Simulation summary

VHf2TaO8 in Cmm2 by HSE06 => theoretical E_gap 2.84 eV
Al2AsBi in P3m1 by LDA+SOC => incompressibility 55 GPa
ordered GaP0.5As0.5 in P3m1 by PBEsol => V/N 21.3 Å³ per atom
wurtzite beryllium oxide by PBE => incompressibility 209 GPa; vs lab value: bulk modulus 222.83 GPa (wurtzite, 298 K, isothermal, Hill average from single-crystal constants, ultrasonic pulse)
indium fluoride in R-3c by r²SCAN => average electron effective mass 0.50 mₑ
VO2 in I41/amd by PBEsol (remark: doubtful) => V/N 10.7 Å³ per atom; vs lab value: VO2 (P21/c): volume 9.84 Å³/atom (diffraction)
MnVAs2Br2 in Pm by LDA (remark: doubtful: it includes the strain energy of another functional's geometry) => E_f -0.35 eV/atom
MnMoN2 in P-6m2, -1% biaxial strain in the (11-20) plane by SevenNet-l3i5 (machine-learned potential) => strain energy 3.201 meV atom⁻¹, mean in-plane normal stress in the tension-positive convention -5.411 GPa
HfV2TiO8 in Cmm2, lattice fixed to that of HfNb2TiO8 by PBEsol => total magnetic moment per atom 0.17 μ_B/atom
CoZrP2 in P4/nmm, +1% uniaxial strain along [001] by MACE-MPA-0 (machine-learned potential) => V/N 14.3 Å³ per atom
ordered Sn0.5Si0.5O2 in P-3m1 by PBEsol => V/N 22.0 Å³ per atom
NbW2ReS8 in Pmm2, -1.6% (010) biaxial strain by r2SCAN+D3(BJ) => longest W bond length in the first coordination shell 2.410 Å, lattice strain perpendicular to the (010) planes 0.253 %
B2 YZn in Pm-3m by r²SCAN => density of states N(E) averaged over approximately EF ± 0.2 eV 0.914 states/eV per atom, avg. Fermi velocity vF 3.794 10⁵ m/s
AlGaO3 in R3c by MACE-MPA-0 (machine-learned potential) => V/N 9.3 Å³ per atom
B11 TiCu, pressurized to 3 GPa by EAM (force field) => V/N 14.5 Å³ per atom; vs lab value: TiCu (P4/nmm) at ambient pressure: volume 14.22 Å³/atom (diffraction)
W2In2PGe in Amm2 by PBE+D3(BJ) => V/N 19.0 Å³ per atom
Sr3Ru2SnO9 in Cmmm, -0.75% biaxial strain in the (001) plane by PBE => V/N 12.8 Å³ per atom
AlB3N4 in Imm2, pressurized to 1.5 GPa by revPBE+D3 => V/N 9.3 Å³ per atom
SrZr3O6 in R32 by HSE06 (remark: doubtful: the step to a band edge, which was taken from another method's bands, may not hold here) => theoretical E_gap 0.39 eV
Al2InGaO6 in P-6m2 by PBE (remark: doubtful: it includes the strain energy of another functional's geometry) => E_f -1.95 eV/atom
3C-gallium phosphide by PBE => cell parameter a 5.504 Å, mass density 4.012 g/cm³, average nearest-neighbour interatomic distance 2.383 Å; vs lab value: a = 5.451 Å (zincblende, 300 K), density 4138 kg/m³ (zincblende, 298 K)
BaSrZr2O6 in Fm-3m by PBE => E_f -3.27 eV/atom
ordered Sn0.1Si0.4Ge0.5 in R3m, -0.75% (0001) biaxial strain by PBEsol => lattice strain perpendicular to the (0001) planes 0.359 %
ordered Hf0.5Zr0.5C in R-3m, +4.5% shear, axes [1-100] and [0001] by PBE => density of states N(E) averaged over approximately EF ± 0.2 eV 0.144 states/eV per atom, strain energy 14.99 meV atom⁻¹, shear stress σs 8.408 GPa